{"compound": "HTT La2CuO4", "method": "TPSS", "V/N [Å³/atom]": 14, "lab value": "La2CuO4 (Cmce): volume = 13.63 Å³/atom (diffraction)"}
{"compound": "HgMnSSe", "space_group": "P3m1, #156", "method": "PBEsol", "remark": "not the ground state", "V/N [Å³/atom]": 25}
{"compound": "In3Ga2AlP6", "space_group": "P3m1, #156", "system": "+2.4% biaxial strain in the (0001) plane", "method": "PBEsol", "V/N [Å³/atom]": 24}
{"compound": "NbVO5", "space_group": "Cm, #8", "system": "+2.4% biaxial strain in the (010) plane", "method": "optB88-vdW", "V/N [Å³/atom]": 14}
{"compound": "corundum-type Ga2O3", "system": "+1% uniaxial strain along [0001]", "method": "PET-OMAD-S (machine-learned potential)", "V/N [Å³/atom]": 10, "lab value": "unstrained Ga2O3 (C2/m): volume = 10.44 Å³/atom (273 K, diffraction)"}
{"compound": "InSnTe2", "space_group": "P4/mmm, #123", "method": "PBEsol", "V/N [Å³/atom]": 30}
{"compound": "CdSnN2", "space_group": "P3m1, #156", "method": "SevenNet-l3i5 (machine-learned potential)", "V/N [Å³/atom]": 16}
{"compound": "Fe5Co4Pd", "space_group": "P4/m, #83", "method": "PET-OMat-S (machine-learned potential)", "V/N [Å³/atom]": 12}
{"compound": "ordered Si0.5Ge0.5", "space_group": "Pnma, #62", "system": "+2% uniaxial strain along [010]", "method": "Tersoff (force field)", "V/N [Å³/atom]": 22}
{"compound": "CdSiO3", "space_group": "R32, #155", "method": "PBEsol", "V/N [Å³/atom]": 10, "lab value": "CdSiO3 (P21/c): volume = 12.62 Å³/atom (293 K, diffraction)"}
{"compound": "LiPbSi", "space_group": "P63/mmc, #194", "method": "AM05", "V/N [Å³/atom]": 21}
{"compound": "ordered Mg0.25Zn0.75S", "space_group": "P3m1, #156", "system": "-1.2% uniaxial strain along [0001]", "method": "PBEsol", "V/N [Å³/atom]": 20}
{"compound": "In2SbAsSeTe5", "space_group": "Pm, #6", "system": "-1% biaxial strain in the (001) plane", "method": "PBE+D3(BJ)", "V/N [Å³/atom]": 28}
{"compound": "Ti2NbN3", "space_group": "I4/mmm, #139", "system": "-1.2% biaxial strain in the (001) plane", "method": "PET-MAD-S 1.6 (machine-learned potential)", "V/N [Å³/atom]": 10}
{"compound": "Co4Rh3Al7", "space_group": "P3m1, #156", "method": "PBE", "V/N [Å³/atom]": 14}
{"compound": "LaPd2P2", "space_group": "I4/mmm, #139", "system": "+2.4% biaxial strain in the (001) plane", "method": "r²SCAN", "V/N [Å³/atom]": 18}
{"compound": "RbYS2", "space_group": "R-3m, #166", "system": "+2% biaxial strain in the (11-20) plane", "method": "PBE", "V/N [Å³/atom]": 28, "lab value": "unstrained RbYS2 (R-3m): volume = 26.95 Å³/atom (302 K, diffraction)"}
{"compound": "ZrTa4C5", "space_group": "R-3m", "system": "+0.8% uniaxial strain along [0001]", "method": "r²SCAN", "V/N [Å³/atom]": 12}
{"compound": "Li2GaAlO4", "space_group": "C2/m, #12", "system": "+1% biaxial strain in the (001) plane", "method": "PBE+D3", "V/N [Å³/atom]": 9}
{"compound": "α-LiAlO2", "space_group": "R-3m, #166", "system": "-1% uniaxial strain along [0001]", "method": "r²SCAN", "V/N [Å³/atom]": 8, "lab value": "unstrained LiAlO2 (P41212): volume = 10.52 Å³/atom (diffraction)"}
{"compound": "Fe2As", "space_group": "P4/nmm", "system": "no spin", "method": "PBEsol", "V/N [Å³/atom]": 12, "lab value": "Fe2As (P4/nmm): volume = 13.10 Å³/atom (diffraction)"}
{"compound": "LiIn", "space_group": "Pm-3m, #221", "method": "MACE-MPA-0 (machine-learned potential)", "V/N [Å³/atom]": 20, "lab value": "LiIn (Fd-3m): volume = 19.53 Å³/atom (diffraction)"}
{"compound": "PbZrO3", "space_group": "P4mm, #99", "method": "MACE-MPA-0 (machine-learned potential)", "V/N [Å³/atom]": 15, "lab value": "PbZrO3 (Pbam): volume = 14.27 Å³/atom (100 K, diffraction)"}
{"compound": "W2MoS9", "space_group": "Cmmm, #65", "method": "PBEsol", "V/N [Å³/atom]": 27}